Computed values

formula & symmetry & case & experiment & theory & remark & result \\
\hline
WMoO6 & - & sheet, +1.5% uniaxial strain along a shortest lattice vector & - & revTPSS & doubtful & valence band maximum below the vacuum level 8.09 eV \\
Ta$_3$AlC$_2$ MAX phase & - & -2.25% [0001] uniaxial strain & unstrained Ta3AlC2 (P63/mmc): volume = 13.32 Å³/atom (293 K, diffraction) & r2SCAN & - & cell volume per atom 13.1 Å³/atom \\
AuCu$_2$ & P-3m1 & -3% [0001] uniaxial strain & - & revPBE & - & lowest q = 0 optical phonon frequency ν$_{opt}$ (minus sign if imaginary) 78.89 1/cm \\
Na$_2$BiSbO$_4$ & C2 & ordered, space group C2, 67% unlike pairs & - & PBEsol+D3(BJ) & doubtful: it relaxed to a cell whose proportions differ from the given one's by over 8% & cell volume per atom 14.3 Å³/atom \\
beta-WB & - & -1.5% [001] uniaxial strain & - & r2SCAN & - & electronic density of states near the Fermi level (within about 0.2 eV) 0.386 states/eV per atom; Fermi velocity averaged over the Fermi surface 6.944 10⁵ m/s; energy relative to the unstrained structure 3.320 meV atom⁻¹; σ (uniaxial, tension positive) -6.557 GPa \\
WMoGe2Si2 & P4mm & - & - & SCAN & - & electronic density of states near the Fermi level (within about 0.2 eV) 0.090 states/eV per atom \\
LuRe4Al8 & I4/mmm & at 4 GPa & - & TPSS & - & calculated bandgap energy 0.00 eV \\
Zn$_5$S$_3$SeTe & Imm2 & (001) biaxial strain, ε = -0.5% & - & r2SCAN & doubtful & hole effective mass (harmonic mean over directions) 0.483 m0 \\
Al8P7As & Cm & - & - & MACE-MPA-0+D3(BJ) (machine-learned potential) & - & cell volume per atom 20.4 Å³/atom \\
L12 LaSn$_3$ & Pm-3m & - & Young's modulus = 64 GPa (nanoindentation), C11 = 70.5 GPa (295 K, inelastic neutron scattering), C12 = 42 GPa (295 K, inelastic neutron scattering), C44 = 33.5 GPa (295 K, inelastic neutron scattering) & PBEsol & - & Hill shear modulus 33.16 GPa; Hill-averaged Young's modulus 84.88 GPa; C11 94.85 GPa; C12 48.97 GPa; C44 42.44 GPa; Poisson's ratio (Hill) 0.280 \\
rock-salt TiN & Fm-3m & -3% biaxial strain in the (001) plane & - & PET-OMAD-S (machine-learned potential) & without LO-TO splitting & top zone-centre optical mode 618 1/cm \\
In$_2$GaSe$_2$S & - & nanosheet & - & PBEsol & - & valence band maximum below the vacuum level 6.04 eV \\
Au & Fm-3m & - & C44 = 41.5 GPa (fcc, single crystal, 298 K), Poisson's ratio = 0.422, longitudinal speed of sound = 3240 m/s, or 3.24 km/s (293 K, hard drawn), transverse speed of sound = 1200 m/s, or 1.2 km/s (293 K, hard-drawn), Debye temperature = 165 K (compiled low-temperature limit) & optB88-vdW & - & C44 25.14 GPa; Poisson's ratio (Hill) 0.443; polycrystalline longitudinal sound velocity 3.026 km s⁻¹; polycrystalline transverse sound velocity 0.969 km s⁻¹; θ$_D$ from the mean sound velocity 125.5 K \\
CoNi$_3$Ge$_2$Si$_2$ & Pm & (001) biaxial strain, ε = +1.5% & - & PBEsol & - & largest Co–ligand distance in the first coordination shell 2.902 Å; perpendicular strain ε$_⊥$ along the (001) normal -1.442 % \\
ordered Hg$_{0.5}$Mg$_{0.5}$Te & P6$_3$mc & - & - & PBE & - & Hill shear modulus 12.21 GPa; Hill-averaged Young's modulus 32.70 GPa; C11 53.12 GPa; C12 28.54 GPa; C13 21.77 GPa \\
B82 Ni$_2$In & - & - & volume = 13.56 Å³/atom (diffraction) & PBE & - & cell volume per atom 14.1 Å³/atom \\